Crystal; Space group; Case; Functional; Result; experiment
dizirconium silicide; Pnma, orthorhombic; +2.4% equibiaxial strain in (001); r²SCAN; "cell parameter a 7.278 Å; b lattice parameter 3.980 Å; c-axis lattice parameter 8.470 Å; mass density 5.700 g/cm^3; nearest-neighbor distance averaged over all atoms 2.771 Å; minimum distance from Zr to its nearest neighbors 2.713 Å"; unstrained Zr2Si (tetragonal, I4/mcm): density 5.99 g/cm³ (theoretical density)
Hf4CoNi3Ge4; I-42m, tetragonal; -; r²SCAN; "cell parameter a 5.360 Å; c-axis lattice parameter 12.73 Å; mass density 11.25 g/cm^3; nearest-neighbor distance averaged over all atoms 2.530 Å; minimum distance from Co to its nearest neighbors 2.436 Å; maximum first-shell bond length around cobalt 2.791 Å"; -
Ag10AlCd; C2/m; -0.75% biaxial strain in the (010) plane; r²SCAN; "cell parameter a 9.590 Å; b lattice parameter 8.835 Å; c-axis lattice parameter 4.960 Å; mass density 9.794 g/cm^3; nearest-neighbor distance averaged over all atoms 2.850 Å; minimum distance from Cd to its nearest neighbors 2.904 Å"; -
TiSn3S4Te4; C2, monoclinic; -0.75% equibiaxial strain in (100); r²SCAN; "cell parameter a 12.99 Å; b lattice parameter 7.741 Å; c-axis lattice parameter 7.663 Å; mass density 5.189 g/cm^3; nearest-neighbor distance averaged over all atoms 2.627 Å; minimum distance from S to its nearest neighbors 2.405 Å"; -
KOsOCl4; C2/m, monoclinic; -; r2SCAN+D3(BJ); "cell parameter a 12.13 Å; b lattice parameter 3.706 Å; c-axis lattice parameter 7.224 Å; mass density 4.170 g/cm^3; nearest-neighbor distance averaged over all atoms 2.316 Å; β (conventional cell) 108.3 deg"; -
C6H6In2F2O4; P-1, triclinic; -; r2SCAN+D3(BJ); "cell parameter a 5.216 Å; b lattice parameter 5.253 Å; c-axis lattice parameter 8.106 Å; mass density 3.187 g/cm^3; nearest-neighbor distance averaged over all atoms 1.228 Å; minimum distance from C to its nearest neighbors 1.084 Å"; -
orpiment (diarsenic trisulfide); -; -; r2SCAN+D3(BJ); "cell parameter a 4.280 Å; b lattice parameter 9.610 Å; c-axis lattice parameter 12.17 Å; mass density 3.475 g/cm^3; nearest-neighbor distance averaged over all atoms 2.265 Å; β (conventional cell) 110.1 deg"; a = 4.22, b = 9.57, c = 11.46 Å (monoclinic layered orpiment, powder XRD, on the paper's own axes), density 3.49 g/cm³ (orpiment, from X-ray cell)
HfRe2S3Se2Te; Cm; -1.6% biaxial strain in the (001) plane; r2SCAN+rVV10; "cell parameter a 16.89 Å; b lattice parameter 3.290 Å; c-axis lattice parameter 6.873 Å; mass density 8.487 g/cm^3; nearest-neighbor distance averaged over all atoms 2.462 Å; minimum distance from Re to its nearest neighbors 2.346 Å"; -
BST50; Cm, monoclinic; -; r²SCAN; "cell parameter a 5.613 Å; b lattice parameter 5.605 Å; c-axis lattice parameter 7.921 Å; mass density 5.553 g/cm^3; nearest-neighbor distance averaged over all atoms 2.069 Å; β (conventional cell) 90.11 deg"; -
PbSiP2; P3m1; -3% biaxial strain in the (0001) plane; rev-vdW-DF2; "cell parameter a 3.637 Å; c-axis lattice parameter 8.669 Å; mass density 4.971 g/cm^3; nearest-neighbor distance averaged over all atoms 2.345 Å; minimum distance from Pb to its nearest neighbors 2.629 Å; maximum first-shell bond length around lead 2.629 Å"; -
HfTa2TiO8; P2/m, monoclinic; -; r²SCAN; "cell parameter a 4.791 Å; b lattice parameter 3.098 Å; c-axis lattice parameter 9.529 Å; mass density 8.411 g/cm^3; nearest-neighbor distance averaged over all atoms 2.006 Å; β (conventional cell) 90.78 deg"; -
Ni3PO7; R3m, rhombohedral; -; PBE+U; "cell parameter a 8.126 Å; c-axis lattice parameter 6.746 Å"; -
FeCo2Ni; I-4m2, tetragonal; +0.8% equibiaxial strain in (001); GGA-PBEsol; "cell parameter a 3.520 Å; c-axis lattice parameter 6.861 Å; mass density 9.081 g/cm^3; nearest-neighbor distance averaged over all atoms 2.457 Å; minimum distance from Ni to its nearest neighbors 2.457 Å; maximum first-shell bond length around nickel 2.489 Å"; -
Mg4CdZnS6; P2/m, monoclinic; at 8 GPa; HSE; "cell parameter a 6.237 Å; b lattice parameter 3.596 Å; c-axis lattice parameter 8.793 Å; mass density 3.936 g/cm^3; nearest-neighbor distance averaged over all atoms 2.524 Å; minimum distance from Mg to its nearest neighbors 2.504 Å"; -
TaMoIr2Co4; Amm2, orthorhombic; -; r²SCAN; "cell parameter a 4.230 Å; b lattice parameter 5.327 Å; c-axis lattice parameter 9.128 Å; mass density 14.48 g/cm^3; nearest-neighbor distance averaged over all atoms 2.571 Å"; -
CrB-type scandium monosilicide; -; at 4 GPa; r²SCAN; "cell parameter a 3.950 Å; b lattice parameter 9.792 Å; c-axis lattice parameter 3.621 Å; mass density 3.464 g/cm^3; nearest-neighbor distance averaged over all atoms 2.572 Å; minimum distance from Sc to its nearest neighbors 2.740 Å"; "ScSi (Cmcm): a = 3.988, b = 9.882, c = 3.659 Å (powder, experimental cell quoted from ICSD 42946, on the paper's own axes); ScSi (Cmcm) at ambient pressure: density 3.363 g/cm³ (X-ray)"
coesite (SiO2); C2/c; +0.8% biaxial strain in the (010) plane; HSE; "cell parameter a 7.250 Å; b lattice parameter 12.37 Å; c-axis lattice parameter 7.236 Å; mass density 2.837 g/cm^3; nearest-neighbor distance averaged over all atoms 1.613 Å; minimum distance from Si to its nearest neighbors 1.605 Å"; "SiO2 (coesite, C2/c): a = 7.143, c = 12.36 Å (296 K, monoclinic setting with gamma = 120 deg, X-ray diffraction, on the paper's own axes); unstrained SiO2 (α tridymite, C2/c): density 2270 kg/m³, or 2.27 g/cm³"
SrMoO4; I41/amd; -; HSE; "cell parameter a 7.698 Å; c-axis lattice parameter 6.846 Å; mass density 4.053 g/cm^3; nearest-neighbor distance averaged over all atoms 1.888 Å"; SrMoO4 (scheelite, I41/a): density 4.662 g/cm³
Ni8Zn5HgGe2; Cmmm, orthorhombic; +1.6% equibiaxial strain in (001); r²SCAN; "cell parameter a 6.550 Å; b lattice parameter 11.06 Å; c-axis lattice parameter 5.449 Å; mass density 9.608 g/cm^3; nearest-neighbor distance averaged over all atoms 2.489 Å; minimum distance from Ni to its nearest neighbors 2.456 Å"; -
NbSTe; Cm; at 3 GPa; r2SCAN+rVV10; "cell parameter a 26.07 Å; b lattice parameter 3.471 Å; c-axis lattice parameter 6.003 Å; mass density 6.281 g/cm^3; nearest-neighbor distance averaged over all atoms 2.554 Å; minimum distance from S to its nearest neighbors 2.408 Å"; -
Au2AgIn2Sn; R3m, rhombohedral; -3.6% equibiaxial strain in (0001); r²SCAN; "cell parameter a 4.438 Å; c-axis lattice parameter 23.77 Å; mass density 10.45 g/cm^3; nearest-neighbor distance averaged over all atoms 2.768 Å; minimum distance from Sn to its nearest neighbors 2.820 Å; maximum first-shell bond length around tin 3.418 Å"; -
HfCo2NiSi5; P3m1, trigonal; -; r²SCAN; "cell parameter a 3.845 Å; c-axis lattice parameter 9.695 Å; mass density 6.628 g/cm^3; nearest-neighbor distance averaged over all atoms 2.310 Å"; -
W3Mo4; Fmm2, orthorhombic; uniaxially strained by -1.6% along [001]; r²SCAN; "cell parameter a 3.175 Å; b lattice parameter 4.503 Å; c-axis lattice parameter 30.79 Å; mass density 14.11 g/cm^3; nearest-neighbor distance averaged over all atoms 2.710 Å; minimum distance from W to its nearest neighbors 2.712 Å"; -
TaPt6Pb; Amm2, orthorhombic; +0.5% equibiaxial strain in (100); r²SCAN; "cell parameter a 7.952 Å; b lattice parameter 5.732 Å; c-axis lattice parameter 17.44 Å; mass density 19.53 g/cm^3; nearest-neighbor distance averaged over all atoms 2.752 Å; minimum distance from Pt to its nearest neighbors 2.703 Å"; -
Co3Ge2; R-3m, rhombohedral; -; GGA-PBEsol; "cell parameter a 4.937 Å; c-axis lattice parameter 17.61 Å; mass density 8.630 g/cm^3; nearest-neighbor distance averaged over all atoms 2.381 Å"; -
CBrN; P4/nmm; -; HSE06+D3; "cell parameter a 5.099 Å; c-axis lattice parameter 5.759 Å; mass density 2.349 g/cm^3; nearest-neighbor distance averaged over all atoms 1.363 Å; minimum distance from C to its nearest neighbors 1.157 Å; maximum first-shell bond length around carbon 1.157 Å"; CBrN (Pmmn): density 2.015 g/cm³ (293 K)
Ca2CrO4; I4/mmm, tetragonal; -; r²SCAN; "cell parameter a 3.692 Å; c-axis lattice parameter 12.02 Å; mass density 3.974 g/cm^3; nearest-neighbor distance averaged over all atoms 2.002 Å; minimum distance from Cr to its nearest neighbors 1.846 Å; maximum first-shell bond length around chromium 1.969 Å"; -
TiAlO3; Pnma, orthorhombic; uniaxially strained by +3% along [010]; r²SCAN; "cell parameter a 5.142 Å; b lattice parameter 7.314 Å; c-axis lattice parameter 4.824 Å; mass density 4.497 g/cm^3; nearest-neighbor distance averaged over all atoms 1.918 Å; minimum distance from Ti to its nearest neighbors 2.035 Å"; -
Cd5Hg3S8; P3m1, trigonal; +0.8% equibiaxial strain in (11-20); r²SCAN; "cell parameter a 4.197 Å; c-axis lattice parameter 27.42 Å; mass density 5.689 g/cm^3; nearest-neighbor distance averaged over all atoms 2.559 Å; minimum distance from Hg to its nearest neighbors 2.569 Å; maximum first-shell bond length around mercury 2.582 Å"; -
In3NAs2; P3m1, trigonal; at 1 GPa; r²SCAN; "cell parameter a 4.032 Å; c-axis lattice parameter 20.08 Å; mass density 5.972 g/cm^3; nearest-neighbor distance averaged over all atoms 2.397 Å; minimum distance from In to its nearest neighbors 2.157 Å; maximum first-shell bond length around indium 2.635 Å"; -
CdZn2BiSb; P-3m1, trigonal; -0.5% equibiaxial strain in (0001); r²SCAN; "cell parameter a 4.339 Å; c-axis lattice parameter 15.28 Å; mass density 7.653 g/cm^3; nearest-neighbor distance averaged over all atoms 2.807 Å; minimum distance from Cd to its nearest neighbors 3.086 Å; maximum first-shell bond length around cadmium 3.128 Å"; -
Hf4AlC3; P63/mmc, hexagonal; +1% equibiaxial strain in (11-20); r²SCAN; "cell parameter a 3.303 Å; c-axis lattice parameter 25.14 Å; mass density 10.94 g/cm^3; nearest-neighbor distance averaged over all atoms 2.354 Å; minimum distance from C to its nearest neighbors 2.225 Å; maximum first-shell bond length around carbon 2.401 Å"; -